Task: estimate the r2SCAN+U result for CoNbF6 [P21/c].
Answer: largest atomic moment 2.61 μB, magnetisation 0.00 T and lead of parallel spins over the best other order -2 meV per magnetic atom

Q: What does r2SCAN+rVV10 give for SnMo3SiN5 [P-3]?
A: The formation energy is -0.69 eV per atom.

Task: estimate the r2SCAN result for Ca4HfAs4 [P-3].
Answer: volume 27.5 Å³ per atom

Q: What does r2SCAN+rVV10 give for YTaF8 [Pc]?
A: The volume is 12.2 Å³ per atom.

Q: What does ab initio molecular dynamics (r2SCAN, at a learned potential's melting point) give for HfPt3In5 [P3m1] (temperature: melting, phases: both)?
A: The volume of the crystal at the calculated melting point, by ab initio dynamics is 22.60 Å³ per atom.

Q: What does r2SCAN+U+rVV10 give for AgVNO5 [Cmmm]?
A: The formation energy is -1.06 eV per atom.

Q: What does r2SCAN give for CaScCF [P2_1/m]?
A: The volume is 17.6 Å³ per atom.

Q: What does r2SCAN give for Ni2Pd2PtAg [P4/mmm]?
A: The calculated band gap is 0.00 eV.

Q: What does r2SCAN give for TaNbSi2N6 [Pmm2]?
A: The calculated band gap is 0.93 eV.

Task: estimate the r2SCAN+rVV10 result for GeSb2Se7 [P-1].
Answer: volume 29.7 Å³ per atom

Q: What does r2SCAN+rVV10 give for RhNb2O7 [P2_1/c]?
A: The density is 5.87 g/cm³, the energy above competing phases is 21 meV/atom, the cohesive energy is 6.26 eV/atom and the states at Fermi level is 0.11 per eV per atom.

Task: estimate the r2SCAN result for TaMn2Fe6 [I4_1/amd].
Answer: bulk modulus 173 GPa

Q: What does r2SCAN give for BaMnTaN3 [C2/c]?
A: The net magnetic moment is 0.00 μB per atom.

Task: estimate the PBEsol result for Fe5Ni2Be6 [R-3m].
Answer: volume 9.1 Å³ per atom

Task: estimate the r2SCAN result for CoZn2In [P2_1/c].
Answer: density 7.50 g/cm³, energy above competing phases 57 meV/atom, cohesive energy 2.52 eV/atom and states at Fermi level 0.17 per eV per atom

Q: What does r2SCAN+U give for CuMnAsO4 [Cmcm]?
A: The formation energy is -1.48 eV per atom.

Task: estimate the r2SCAN+DMFT at 600 K with a fixed double counting result for Co13Ir4B2 [Cmmm] (double counting: fixed, bands: r2scan, kelvin: 600).
Answer: magnetic ions' share of the states at the poorer edge of the gap by DMFT, taken as 0 if there is no gap or a wide band sets it 0.00 %

Task: estimate the r2SCAN result for boron nitride [P6_3/mmc].
Answer: shear modulus 92 GPa and Young's modulus 224 GPa
Measurements on BN (P63/mmc) find a Young's modulus of 84 GPa (hexagonal, ceramic). Measurements on BN (zincblende, F-43m) find a shear modulus of 410 GPa (ceramic, resonance ultrasound spectroscopy with micromechanics correction).

Task: estimate the r2SCAN+rVV10 result for Li2CoH2 [I4/mmm].
Answer: density 3.02 g/cm³, energy above competing phases 206 meV/atom, cohesive energy 2.76 eV/atom and states at Fermi level 0.09 per eV per atom

Task: estimate the r2SCAN+rVV10 result for Bi2SiSe5 [P21/c].
Answer: density 5.95 g/cm³, energy above competing phases 99 meV/atom and cohesive energy 3.29 eV/atom

Q: What does r2SCAN give for TiGe3 [P-1]?
A: The density is 6.27 g/cm³, the energy above competing phases is 109 meV/atom, the cohesive energy is 4.30 eV/atom and the states at Fermi level is 0.33 per eV per atom.

Q: What does PBEsol give for Th4CoPd14In [C2/m] (remark: the magnetic order is undecided)?
A: The largest atomic moment is 0.49 μB, the magnetisation is 0.00 T, the size of the spin polarisation at Fermi level is 0.00 % and the lead of parallel spins over the best other order is -1 meV per magnetic atom.

Q: What does r2SCAN give for Sc2Cr3S12 [P321]?
A: The volume is 20.9 Å³ per atom.

Q: What does r2SCAN give for HfNbMn3Al(10-12) surface [P6_3mc]?
A: The surface energy is 2.35 J/m².